Computed values

Q: What does GGA-PBE give for rock salt AgCl ((110) biaxial strain, ε = -3%)?
A: The lowest optical phonon frequency at Γ (imaginary shown as negative) is 71.43 cm-1, the one-third of the trace of the high-frequency dielectric tensor is 4.997 and the static refractive index n(0) averaged over directions is 2.236.
In experiments on unstrained AgCl (Fm-3m), the electronic permittivity is 4.04 (square of refractive index). In experiments on unstrained AgCl (cubic, Fm-3m), the refractive index is 2.071 (293 K).

Q: What does LAK give for rock-salt GaN (Fm-3m)?
A: The energy relative to wurtzite is 527.8 meV/atom.

Task: estimate the HSE result for ordered Ti0.5Hf0.5O2 (Cmmm, No. 65) ((001) biaxial strain, ε = -1.6%).
Answer: calculated smallest valence-to-conduction band gap at the same k-point 3.964 eV

Task: estimate the HSE result for Cs2TlNiF6 (Fm-3m).
Answer: largest atomic spin magnetic moment 1.574 μB

Task: estimate the TPSS result for BaCaHf2O6 (Amm2).
Answer: electron effective mass m* 0.68 mₑ

Q: What does GGA-PBE give for SnSiO4 (Cmmm) (-1.6% biaxial strain in the (100) plane)?
A: The lowest optical phonon frequency at Γ (imaginary shown as negative) is 133.1 cm-1 and the one-third of the trace of the high-frequency dielectric tensor is 4.045.

Q: What does GGA-PBEsol give for NaLaZr2O6 (P4/mmm, No. 123)?
A: The lowest optical phonon frequency at Γ (imaginary shown as negative) is -88.74 cm-1.

Q: What does r²SCAN give for ordered Hg0.5Mg0.5S0.75Se0.25 (P3m1, No. 156)?
A: The directional harmonic mean hole mass ⟨1/mh*⟩⁻¹ is 0.321 mₑ.

Task: estimate the PBE+U result for Ba2SrV2O7 (I4/mmm).
Answer: heat of formation -2.9 eV atom⁻¹

Task: estimate the HSE06@PBE result for Ga6Al2NP7 (Pm, No. 6) ((100) biaxial strain, ε = -1.6%).
Answer: calculated smallest valence-to-conduction band gap at the same k-point 1.427 eV

Q: What does MACE-MPA-0 (machine-learned potential) give for ZnS (P63mc) (+1.5% biaxial strain in the (0001) plane)?
A: The V/N is 21 Å3/atom.
Experimentally, unstrained ZnS (4-layer polytype, P63mc) has a volume of 19.81 Å³/atom (diffraction).

Q: What does r²SCAN give for tetragonal WO3 (P4/nmm, No. 129) (remark: doubtful)?
A: The shortest W–X distance (X any atom) is 1.739 Å.

Q: What does GGA-PBEsol give for MnP-type PdSi (Pnma)?
A: The D(E) averaged from about 0.2 eV below to about 0.2 eV above EF is 0.239 states/eV per atom.

Q: What does GGA-PBEsol give for RuBi2 (Pnnm, No. 58) (at the lattice parameters of RuSb2)?
A: The D(E) averaged from about 0.2 eV below to about 0.2 eV above EF is 0.157 states/eV per atom, the shear modulus (VRH average) is 71.41 GPa, the VRH-averaged elastic modulus E is 189.3 GPa, the Voigt-Reuss-Hill Poisson ratio ν_VRH is 0.326, the longitudinal wave velocity of the polycrystalline aggregate is 4.495 km s⁻¹ and the vt (polycrystal) is 2.284 km s⁻¹.

Q: What does GGA-PBE give for Mn4GeS8 (F-43m)?
A: The V/N is 16 Å3/atom.

Task: estimate the RPBE result for cubic perovskite KMgF3 (Pm-3m, No. 221) ((110) biaxial strain, ε = +0.5%).
Answer: strain-induced change in total energy 0.168 meV/atom and mean biaxial stress (tension positive) 0.614 GPa

Task: estimate the GGA-PBEsol result for CaPd2Ge2 (I4/mmm, No. 139).
Answer: D(E) averaged from about 0.2 eV below to about 0.2 eV above EF 0.523 states/eV per atom

Q: What does PET-MAD-S 1.6 (machine-learned potential) give for ordered In0.8Ga0.2P0.6As0.4 (R3m, No. 160)?
A: The Debye temperature from elastic wave velocities is 276.4 K.

Task: estimate the SevenNet-0 (machine-learned potential) result for MgCuZn (Imma) (+3% uniaxial strain along [100], other dimensions held).
Answer: strain-induced change in total energy 4.152 meV/atom and σ (uniaxial, tension positive) 2.754 GPa

Q: What does GGA-PBE give for MnTiAsP (P3m1, No. 156)?
A: The volumetric mass density is 5.567 g/cm3, the avg. NN distance rNN is 2.447 Å, the unit-cell edge length a is 3.489 Å, the c is 5.905 Å and the average distance from the P site to its 6 nearest neighbors is 2.456 Å.

Task: estimate the GGA-PBE result for willemite-II Si3N4 (I-43d, No. 220) ([111] axis strained uniaxially by -2.4%).
Answer: unit-cell edge length a 6.455 Å, volumetric mass density 3.466 g/cm3, avg. NN distance rNN 1.741 Å, d_min(Si–first shell) 1.739 Å, longest Si bond length in the first coordination shell 1.757 Å and mean transverse strain ε_trans 0.428 %
Measurements on unstrained Si3N4 (P63/m) find a density of 3.21 g/cm³ (ceramic, 298 K, hot-pressed with 1% MgO, buoyancy).

Task: estimate the MACE-MPA-0 (machine-learned potential) result for Cd3SeTe2 (P-6m2, No. 187).
Answer: heat of formation -0.3 eV atom⁻¹

Q: What does GGA-PBEsol give for RuCo (P3m1, No. 156) ((0001) biaxial strain, ε = -2%)?
A: The out-of-plane strain ε⊥ for the (0001) orientation is 1.256 %.

Q: What does DFT-LDA give for Ca5As3H (P63/mcm, No. 193)?
A: The calculated smallest valence-to-conduction band gap at the same k-point is 0.368 eV.